Benchmark for KYbMo2O8 (Pbcn)

Volume. Calculations give 15.2 Å³/atom with r²SCAN. Experiment gives 15.13 Å³/atom (273 K, diffraction).